TiTa2S2Se4 (P3m1) / rev-vdW-DF2 / cell volume per atom: 21.6 Å³ per atom
Sn2MnZr6 (P-62m), at 4 GPa / r²SCAN / cell volume per atom: 20.8 Å³ per atom
AgGe2Te3 (C2/c), -2% biaxial strain in the (010) plane / r²SCAN / cell volume per atom: 25.1 Å³ per atom
SnRe2S5Te (P3m1) / rev-vdW-DF2 / cell volume per atom: 20.4 Å³ per atom
TaFeN4 (P21212) / GGA-PBEsol / cell volume per atom: 8.8 Å³ per atom
HfSb (Cmcm) / r²SCAN / cell volume per atom: 22.9 Å³ per atom
AlIn2Sb3 (I4/mmm) / LDA / cell volume per atom: 25.6 Å³ per atom
CoMn5 (Amm2) / GGA-PBEsol / cell volume per atom: 10.2 Å³ per atom
InCu2BSe4 (Fmm2) / GGA-PBEsol (remark: doubtful: it relaxed to a cell whose proportions differ from the given one's by over 8%) / cell volume per atom: 20.0 Å³ per atom
AgZr3Hf3Sb2 (P-62m) / mBEEF / cell volume per atom: 21.4 Å³ per atom
Ga5InTe3Se3 (Cm), at 0.5 GPa / r2SCAN+D3(BJ) / cell volume per atom: 27.9 Å³ per atom
TaW7 (P4/mmm) / LDA / cell volume per atom: 15.7 Å³ per atom
ordered ScTe0.5S0.5 (R3m), +1% biaxial strain in the (10-10) plane / PET-OMat-S (machine-learned potential) / cell volume per atom: 21.6 Å³ per atom
Al2NiRu4W (R-3m), +1.2% biaxial strain in the (10-10) plane / r²SCAN / cell volume per atom: 13.6 Å³ per atom
FeSi-type AlPt, +1% uniaxial strain along [110] / GGA-PBEsol / cell volume per atom: 14.5 Å³ per atom
C4H7I2NTe2 (Cc) / HSE / cell volume per atom: 19.0 Å³ per atom
Cd4Pd6SnPb (C2/m) / r²SCAN / cell volume per atom: 17.6 Å³ per atom
SnMg2Se4 (Fd-3m) / LDA / cell volume per atom: 23.9 Å³ per atom
ordered Cs0.5Rb0.5CaAs (P4mm) / PET-OMat-S (machine-learned potential) / cell volume per atom: 37.0 Å³ per atom
SrO2 (Pa-3) / r2SCAN+D4 / cell volume per atom: 15.9 Å³ per atom; vs expt.: SrO2 (I4/mmm): volume 13.76 Å³/atom (diffraction)
MnSeO4 (Cmcm), -2.25% biaxial strain in the (001) plane / CHGNet 0.3.0 (machine-learned potential) / cell volume per atom: 13.6 Å³ per atom; vs expt.: unstrained MnSeO4 (Pnma): volume 13.39 Å³/atom (diffraction)
CuPd3Co4 (Immm) / EAM (force field) / cell volume per atom: 12.8 Å³ per atom
Ba3Cu6SiGe2 (C2/m), C2/m order with 67% unlike pairs / r²SCAN / cell volume per atom: 21.8 Å³ per atom
ZnCaBaP2 (Cmc21) / GGA-PBEsol / cell volume per atom: 24.0 Å³ per atom